Computed values

CuSn3O4 (I4mm, #107); HSE06+D3(BJ) (remark: doubtful); calculated band gap: 1.12 eV
ordered Li3As0.5Sb0.5 (P-6m2, #187), (11-20) surface plane, film 6.7 angstroms in thickness; BLYP; calculated band gap: 0.94 eV
Fe2AlB2 (P4/mbm), (100) surface, 8.3 Å film; HISS; calculated band gap: 0.00 eV [experiment: bulk Fe2AlB2 (Cmmm): band gap 0 eV (metallic, no gap)]
Pd3AuSn (C2/c, #15), (0 0 1) surface plane, film 9.2 angstroms in thickness; HSE06; calculated band gap: 0.00 eV
Rb2PtAs2 (Cmcm, #63), (1 0 0) surface plane, film 13.2 angstroms in thickness; HSE06; calculated band gap: 0.80 eV
Bi3InS6 (P21/m, #11); SCAN+rVV10; calculated band gap: 0.84 eV
NbMoAl6 (C2/m), (010) surface, 5.8 Å film; PBEsol; calculated band gap: 0.00 eV
Mg2GeO4 (Pbam, #55); HSE06; calculated band gap: 5.41 eV [experiment: Mg2GeO4 (spinel, Fd-3m): optical gap 5.1 eV (film, spectroscopic ellipsometry)]